Calculated properties

Within PBE+D3(BJ), a germanium dopant on a phosphorus site (GeP) (next to 1 Al and 3 In) in In$_2$AlP$_3$ (P3m1, no. 156) (1/12 substitution) (remark: doubtful: the moment doesn't fit the electron count, so bands are partly filled on this k-mesh) is found to have a total magnetization of the cell of 0.515 μ_B and a largest on-site spin moment of 0.106 μ_B.
BaNb$_2$O$_6$ (P-31m, no. 162) was studied in r²SCAN, where its theoretical VBM–CBM gap equals 3.86 eV. Experiment gives BaNb2O6 (C2221) a band gap of 3.84 eV (powder, diffuse reflectance).
Within LDA, a lead dopant on a gallium site (PbGa) (next to 1 Al and 3 Se) in a sheet of Al$_4$Ga$_2$Te$_3$Se$_3$ (doped with 25% lead) is found to have a theoretical largest E$_g$ near the Fermi energy of 0.698 eV and a theoretical HOMO-LUMO gap of 0.000 eV.
Bi substituting for Te (site 2 of 2) in Pb8SSe3Te4 (C2/m) (25% Bi) was studied in PBEsol, where its lattice parameter a equals 15.24 Å, its lattice parameter b equals 8.827 Å, its lattice constant c equals 7.655 Å, its average distance from the impurity site to the 6 nearest atoms equals 3.186 Å and its ΔV/V (per-atom volumes) equals -0.515 %.
A bismuth dopant on a tellurium site (BiTe) (next to 3 Mo) in ordered W$_{0.5}$Mo$_{0.5}$Te$_2$ (P-6m2, no. 187) (doped with 6.25% bismuth) was studied in rev-vdW-DF2, where its theoretical largest E$_g$ near the Fermi energy equals 0.594 eV and its theoretical HOMO-LUMO gap equals 0.000 eV.
Within LDA+U, FeOCl (Pmmn, no. 59) is found to have a net magnetization of 1.67 μB per atom.
Within PW91, a zinc dopant on a silicon site (ZnSi) (next to 2 Ge, 3 Si and 5 W) in W$_3$MoGe$_2$Si$_6$ (Imm2, no. 44) (doped with 16.7% zinc) is found to have a density of electronic states g(E) within roughly 0.4 eV on either side of the Fermi level of 0.337 states/eV per atom.
Within PBE, the (010) surface of HfSiO4 (Cmmm) (13.1 Å film) is found to have an ionization energy of 7.15 eV.
Within r²SCAN, Sn5Ge (P1) (remark: doubtful) is found to have a density of electronic states g(E) within roughly 0.4 eV on either side of the Fermi level of 0.083 states/eV per atom.
Within PBE, Zr$_2$Nb$_3$CN$_4$ (Immm, no. 71) is found to have a lattice parameter a of 3.191 Å, a lattice parameter b of 4.481 Å, a lattice constant c of 16.03 Å, a D$_{calc}$ of 7.668 g/cc, a mean nearest-neighbour distance of 2.226 Å and a mean interatomic distance between zirconium and its 6 nearest neighbouring atoms of 2.260 Å.
A neutral silicon vacancy (VSi) (site 1 of 3) in MoSi$_3$C$_4$ (P3m1, no. 156) (32-atom supercell, referenced to the pure elements) was studied in PW91 (remark: doubtful: it includes the strain energy of another functional's geometry), where its formation energy equals 4.77 eV.
Within LDA, the (11-20) surface of GaAlNAs (R3m) (5.3 Å film) is found to have an electron affinity of 4.44 eV.